First-principles data

Task: estimate the r2SCAN meta-GGA result for La5Cu4P4O4Cl2 (I4/mmm).
Answer: energy of formation -2.18 eV per atom

Q: What does rev-vdW-DF2 give for NaNbS2 (P6_3/mmc)?
A: The energy of formation is -1.33 eV per atom.

Q: What does r2SCAN meta-GGA give for EuBi2O4Br (P4/mmm)?
A: The energy of formation is -1.96 eV per atom.

Task: estimate the r²SCAN+rVV10 result for Li2BaGe (Pmmn).
Answer: energy of formation -0.48 eV per atom

Task: estimate the r2SCAN meta-GGA result for LiMgRhSi (F-43m).
Answer: energy of formation -0.53 eV per atom

Task: estimate the r2SCAN meta-GGA result for Sc8Ru4Rh3 (Pm-3m).
Answer: energy of formation -0.75 eV per atom

Task: estimate the r2SCAN meta-GGA result for orthorhombic YNiO3 perovskite.
Answer: energy of formation -2.52 eV per atom

Q: What does r²SCAN+rVV10 give for PbCrO3 (R-3)?
A: The energy of formation is -1.82 eV per atom.

Q: What does r2SCAN meta-GGA give for Re2OsC (P-6m2)?
A: The energy of formation is -0.05 eV per atom.

Task: estimate the HSE06 hybrid DFT result for TlCu3S2 (P63/mmc).
Answer: energy of formation -0.32 eV per atom
When TlCu3S2 (C2/m) is measured, the formation enthalpy is -145.8 kJ/mol (298 K, EMF).

Q: What does r²SCAN+rVV10 give for KPbPS4 (Pnma)?
A: The energy of formation is -0.82 eV per atom.

Q: What does r2SCAN meta-GGA give for Ra2MgTeO6 (Fm-3m)?
A: The energy of formation is -2.41 eV per atom.

Task: estimate the GGA-PBE result for LiMnSe2 (P-6m2).
Answer: energy of formation -0.62 eV per atom

Q: What does r²SCAN+rVV10 give for KLiY2Se4 (Cmcm)?
A: The energy of formation is -1.99 eV per atom.

Q: What does r2SCAN meta-GGA give for Co21Os2B6 (Fm-3m)?
A: The energy of formation is -0.06 eV per atom.

Task: estimate the r2SCAN meta-GGA result for TlAgF6 (P4_2/m).
Answer: energy of formation -1.51 eV per atom

Q: What does r2SCAN meta-GGA give for CoMnO3(OH) (P21)?
A: The energy of formation is -1.54 eV per atom.

Q: What does HSE06 hybrid DFT give for Lu2B4O9 (P-1)?
A: The energy of formation is -2.95 eV per atom.

Q: What does GGA-PBE give for LaSbTe (P4/nmm)?
A: The energy of formation is -1.27 eV per atom.

Q: What does GGA-PBE give for beta-cristobalite SiO2 (Fd-3m)?
A: The energy of formation is -2.77 eV per atom.
Experiment gives it a formation enthalpy of -216.1 kcal/mol, or -3.124 eV/atom (β-cristobalite, 298 K).

Task: estimate the HSE06 hybrid DFT result for Ca3WO6 (P2_1/c).
Answer: energy of formation -2.85 eV per atom
As measured, Ca3WO6 (P21/c) has a formation enthalpy of -2930 kJ/mol, or -3.04 eV/atom (298 K, thermochemical tables).

Q: What does r2SCAN meta-GGA give for Ba4ZrTi3O12 (P4mm)?
A: The energy of formation is -3.45 eV per atom.

Q: What does r2SCAN meta-GGA give for Mn3O(CN2)2 (R3m)?
A: The energy of formation is -0.59 eV per atom.

Task: estimate the r2SCAN meta-GGA result for LuNi3Ga2 (P6/mmm).
Answer: energy of formation -0.54 eV per atom

Q: What does r²SCAN+U give for Fe3Cr3O8 (P-42m)?
A: The energy of formation is -2.03 eV per atom.

Q: What does HSE06 hybrid DFT give for LiYBe2F8 (I-4m2)?
A: The energy of formation is -3.65 eV per atom.

Task: estimate the r²SCAN+rVV10 result for MgBe3S4 (I-42m).
Answer: energy of formation -1.28 eV per atom

Q: What does GGA-PBE give for Li2TiO3 (Cmc2_1)?
A: The energy of formation is -2.62 eV per atom.
In experiments on Li2TiO3 (C2/c), the formation enthalpy is -1671 kJ/mol (298.15 K, National Bureau of Standards selected value).

Task: estimate the r²SCAN+rVV10 result for Bi2MnSe4 (R-3m).
Answer: energy of formation -0.56 eV per atom

Task: estimate the GGA-PBE result for BaPdZnAs2 (I4/mmm).
Answer: energy of formation -0.71 eV per atom

Task: estimate the r²SCAN+rVV10 result for TiNbCl8 (C2).
Answer: energy of formation -1.71 eV per atom

Q: What does GGA-PBE give for In2Mo3O12 (C2)?
A: The energy of formation is -1.81 eV per atom.